DFT results

formula	space group	case	measured	functional	remark	result
ordered Mg0.2Cd0.2Zn0.6O	Imm2	-	-	HSE06	-	volume 12.7 Å³/atom
Ta2C	P-31m	-	Ta2C (hexagonal L'3 type, P63/mmc): band gap = 0 eV (a metal, no gap)	HISS	-	calculated band gap 0.00 eV
Pt3Pd3Nb2	C222	-	-	HISS	-	density of states within about 0.4 eV of the Fermi level 0.335 states/eV per atom; energy of mixing from NbPd3 and NbPt3 in the I4/mmm structure -8.904 meV/atom
W5V3	Im-3m	-	-	HSE06	-	volume 14.7 Å³/atom
RuNb2	P-3m1	under 8 GPa pressure	-	LDA	-	volume 15.4 Å³/atom
Ta2CaSrBa2O9	P-3m1	-	-	LDA	doubtful: it includes the strain energy of another functional's geometry	formation energy -3.45 eV/atom
LaN (lanthanum nitride)	F-43m	-	-	PBEsol	-	calculated smallest direct gap 2.223 eV
Mg2SeTe	R3m	-1.2% biaxial strain in the (0001) plane	-	r2SCAN	without LO-TO splitting	highest zone-center phonon frequency 309 cm-1
Zn3Cd3S2Se4	P3m1	-1.6% [1-100] uniaxial strain	-	HSE06	-	calculated smallest direct gap 1.725 eV; energy relative to the unstrained cell 1.160 meV/atom; uniaxial stress, positive in tension -0.926 GPa
ordered WRu3Al0.5Ga1.5	I4mm	-	-	PBEsol	-	density of states within about 0.4 eV of the Fermi level 0.568 states/eV per atom; highest zone-centre vibration of the computed cell 322.3 cm⁻¹
TaTiGe	P4/nmm	-	-	mBEEF	-	volume 15.8 Å³/atom
Bi2In4Ca	C2/m	-	-	HSE06	-	calculated band gap 0.00 eV
CaAg2SeTe	P3m1	-	-	PBEsol	-	bulk modulus 55 GPa
Zn6ZrMg2	P6/mmm	-	-	HSE06	-	volume 17.2 Å³/atom
Ti2Zr3Al	P4/mmm	-	-	PBEsol+DMFT	-	largest lasting moment of a d shell in the paramagnet 0.247 μB; largest instantaneous moment of a d shell 1.661 μB; mass enhancement of the quasiparticles 1.124
LuCuO2	R-3m	-	-	r2SCAN	-	calculated smallest direct gap 2.980 eV
Ni6Au3Zn2Cu	C2/m	-	-	PBEsol	-	net magnetic moment 0.15 μB/atom
ZrNbMo2Ge2	P4mm	-	-	HSE06	-	formation energy -0.46 eV/atom
stannite SnHgCu2S4	-	-	optical gap = 0.9 eV (at an unstated temperature)	HSE06	-	calculated smallest direct gap 0.730 eV
BiSc2NaO6	R3	-	-	HSE06+BSE	-	binding energy of the lowest direct exciton 0.907 eV; energy of the lowest bright exciton 2.874 eV
AlRuTa	P-62m	-	-	MS1	-	formation energy -0.48 eV/atom
InAlBa2O5	Fmm2	-	-	PBEsol	doubtful: the cell and its end members may not have kept one structure	energy of mixing from Ba2In2O5 and Ba2Al2O5 in the I-42m structure -5.582 meV/atom
ordered In0.6Al0.4P0.4Sb0.6	R3m	-	-	HISS	-	calculated band gap 0.65 eV
chalcopyrite-type CuPN2	-	-3.6% [001] uniaxial strain	-	r2SCAN+D4	-	mean electronic relative permittivity 6.015; long-wavelength refractive index (mean over directions) 2.453; birefringence (extraordinary less ordinary index) -0.054